First-principles data

| Formula | Space group | Case | measured | Method | Remark | Result |
|---|---|---|---|---|---|---|
| Nb3W5 | C2 | - | - | PBEsol | without LO-TO splitting | maximum zone-center phonon frequency (no LO-TO splitting) 267 1/cm |
| aluminum nitride | - | - | band gap 6.2 eV (wurtzite, 298 K) | DD-r²SCANH | - | calculated smallest direct gap 6.670 eV |
| Nb4AlSiC2 | P-6m2, hexagonal | - | - | MACE-MPA-0 (machine-learned potential) | - | ΔHf -0.57 eV/atom |
| Ga2Se2Te | I4_1md, tetragonal | (100) biaxial strain, ε∥ = +4.5%, ε⊥ = 0 | - | LDA | - | calculated VBM–CBM gap 1.28 eV |
| MgScAu2Si2 | P-6m2 | - | - | PBEsol | - | elastic stiffness constant C33 146.8 GPa; elastic stiffness constant C44 56.11 GPa; Hill-averaged Poisson ratio 0.279; longitudinal wave speed cL in a polycrystal 4.800 km/s; transverse wave speed cT in a polycrystalline solid 2.657 km/s; ΘD (elastic) 341.7 K |
| TiPt3 | I4/mmm, tetragonal | - | - | rev-vdW-DF2 | - | ΔHf -0.84 eV/atom |
| In2Ga2As3Sb | P3m1, trigonal | 1.5 GPa | - | PBEsol | - | lowest ω_opt(Γ) (< 0 if imaginary) 24.86 1/cm |
| FeIr3 | P4/mmm | +1.5% biaxial strain in the (001) plane | - | r²SCAN | - | density of states within about 0.4 eV of the Fermi energy 0.928 states/eV per atom; max. Γ phonon freq. (computed cell) 215.4 1/cm; highest spin moment of any atom 3.256 Bohr magnetons; E_strain 8.164 meV/atom; average in-plane stress (tensile positive) 6.197 GPa |
| AgCuO2 | Pmna | - | - | PBEsol+DMFT | - | max. long-lived d moment (PM state) 0.330 Bohr magnetons; max. instantaneous d moment 0.835 Bohr magnetons; quasiparticle mass enhancement 1.603 |
| In3GaAlN5 | R3m, rhombohedral | - | - | PET-OMat-S (machine-learned potential) | without LO-TO splitting | maximum zone-center phonon frequency (no LO-TO splitting) 737 1/cm |
| hcp manganese | - | - | Mn (I-43m): Debye temperature 420 K (calorimetric, fit at T near theta/2) | r²SCAN | - | ΘD (elastic) 539.8 K |
| silicon diselenide | Ibam, orthorhombic | - | highest zone-centre phonon 515 cm⁻¹ (bulk chain structure of edge-sharing tetrahedra, Raman) | r²SCAN+D3(BJ) | doubtful: it relaxed to a cell whose proportions differ from the given one's by over 8%; without LO-TO splitting | maximum zone-center phonon frequency (no LO-TO splitting) 508 1/cm |
| Hf2TiN3 | I4/mmm, tetragonal | - | - | PBEsol | - | ΔHf -1.87 eV/atom |
| ScCoH6 | R-3m, rhombohedral | - | - | TPSS | - | average volume per atom 6.4 Å3/atom |
| ordered Zr0.25Ti0.75Si | Cm, monoclinic | -1% strain applied along the [100] axis | - | SG4 | - | calculated VBM–CBM gap 0.00 eV |
| Cd4Co | I4/m, tetragonal | (001) biaxial strain, ε∥ = +2.25%, ε⊥ = 0 | - | PET-OMat-S (machine-learned potential) | - | E_strain 4.224 meV/atom; average in-plane stress (tensile positive) 0.995 GPa |